First-principles data

crystal; space group; experiment; method; remark; result
K2WO4; C2/m; -; DFT-HSE06; -; "computed minimum direct band gap 6.48 eV; computed band gap in the presence of spin-orbit coupling 6.27 eV"
Cr4Sn3(BP3O12)(PO4)5; Cm, No. 8; -; r²SCAN+U; -; computed minimum direct band gap 0.22 eV
GeAs4Se7; P-3m1, No. 164; -; DFT-HSE06; -; computed minimum direct band gap 0.74 eV
NaV3O7; Pnma; -; r²SCANh; -; "computed minimum direct band gap 1.74 eV; ρ 3.48 g/cm³; decomposition energy ΔE_d (compound minus competing phases) 24 meV atom⁻¹"
Mg3WN4; Pmn21, No. 31; -; DFT-HSE06; -; "computed minimum direct band gap 5.02 eV; ρ 5.07 g/cm³; decomposition energy ΔE_d (compound minus competing phases) -106 meV atom⁻¹"
Tl2CdBr8; C2/m, No. 12; -; DFT-HSE06; -; "computed minimum direct band gap 2.09 eV; computed band gap in the presence of spin-orbit coupling 1.97 eV"
spinel Mg2GeO4; -; Mg2GeO4 (spinel, Fd-3m): optical gap 5.1 eV (film, spectroscopic ellipsometry); DFT-HSE06; -; computed minimum direct band gap 5.28 eV
Ca3Al2O6; R3, No. 146; -; DFT-HSE06; -; computed minimum direct band gap 5.29 eV
AgAlGeSe4; I-4, No. 82; -; DFT-HSE06; -; computed minimum direct band gap 2.51 eV
MgNiO2; P4/mmm; -; DFT-HSE06; -; "computed minimum direct band gap 5.04 eV; ρ 5.22 g/cm³; decomposition energy ΔE_d (compound minus competing phases) -4 meV atom⁻¹"
alpha-SrAl2O4; -; optical gap 6.5 eV (onset of fundamental absorption in VUV spectra); DFT-HSE06; -; "computed minimum direct band gap 6.02 eV; ρ 3.55 g/cm³; decomposition energy ΔE_d (compound minus competing phases) -11 meV atom⁻¹"
MgAl2Te4; I-4; -; DFT-HSE06; -; "computed minimum direct band gap 3.03 eV; computed band gap in the presence of spin-orbit coupling 2.72 eV"
ErMn2O5; Pbam; -; r²SCAN+U; 4f levels left out; computed minimum direct band gap 1.76 eV
Sr5Si2N6; C2/c; -; DFT-HSE06; -; "computed minimum direct band gap 2.64 eV; computed band gap in the presence of spin-orbit coupling 2.48 eV"
Pb2IBrF2; P4mm, No. 99; -; optB86b-vdW; -; computed minimum direct band gap 2.12 eV
Cs4CaI6; R-3c; -; DFT-HSE06; -; computed minimum direct band gap 4.90 eV